Task: estimate the MACE-MPA-0 (machine-learned potential) result for monoclinic ordered Cd0.75Zn0.25S (Cm, #8) (uniaxial [100] strain of -1.2%).
Answer: strain energy 0.567 meV/atom and axial stress under uniaxial loading (tensile positive) -0.607 GPa

Q: What does WC give for orthorhombic MnFe2CoNi8 (Pmm2, #25)?
A: The magnetization M is 1.31 μB per atom.

Q: What does PBE give for monoclinic ordered Ga0.25Al0.75P0.75As0.25 (Cm, #8) ((001) plane strained biaxially by +2%)?
A: The hole conductivity effective mass (directional harmonic mean) is 0.264 m_e.

Task: estimate the GFN1-xTB (tight binding) result for tetragonal ordered Sn0.5Ge0.5 (I-4m2, #119).
Answer: frequency of the lowest Γ-point optical mode (negative values denote imaginary frequencies) 24.63 cm⁻¹

Task: estimate the PBEsol result for orthorhombic ordered CrTa0.5Nb0.5O4 (Imm2, #44).
Answer: maximum local spin moment 2.718 μB

Task: estimate the SCAN result for body-centered cubic arsenic (pressure: 0.5 GPa).
Answer: Fermi-level density of states 0.475 states/eV per atom and average vF 15.63 10⁵ m/s

Q: What does r²SCAN+rVV10 give for hexagonal Rb4CuAsBr3 (P-6m2, #187)?
A: The density of states within about 0.2 eV of the Fermi energy is 0.242 states/eV per atom.

Task: estimate the PBEsol result for YCoO3 (R-3c) (remark: doubtful: the gap is so narrow that the bands may be inverted).
Answer: hole conductivity effective mass (directional harmonic mean) 2.508 m_e

Q: What does LDA give for monoclinic ordered CoGe0.125Si0.875 (Cm, #8) (remark: doubtful: it includes the strain energy of another functional's geometry)?
A: The ΔHf is -0.59 eV atom⁻¹.

Q: What does LAK give for tetragonal La2ScAlO6 (P4/mmm, #123)?
A: The mean atomic volume is 12.4 Å^3/atom.

Q: What does PBE give for trigonal CaMn2As2 (P-3m1, #164) ((0001) plane strained biaxially by -1%)?
A: The perpendicular strain ε⊥ along the (0001) normal is 0.585 %.

Task: estimate the LDA result for monoclinic MgSnGe2N4 (Cm, #8).
Answer: effective mass of electrons 0.55 m_e

Task: estimate the r2SCAN result for monoclinic ordered Na0.5Li0.5AlO2 (C2/m, #12).
Answer: effective mass of electrons 0.45 m_e

Experiment gives In (I4/mmm) a volume of 26.02 Å³/atom (diffraction).
Task: estimate the PET-OMat-S (machine-learned potential) result for body-centered tetragonal indium metal.
Answer: mean atomic volume 27.5 Å^3/atom

Q: What does PBEsol give for tetragonal MnNi2Si (P42/mmc, #131) (remark: not the ground state)?
A: The magnetization M is 0.93 μB per atom.

Task: estimate the PBEsol result for h-scandium mononitride (P63/mmc, #194) (uniaxial [0001] strain of -2%).
Answer: strain energy 6.242 meV/atom and axial stress under uniaxial loading (tensile positive) -7.666 GPa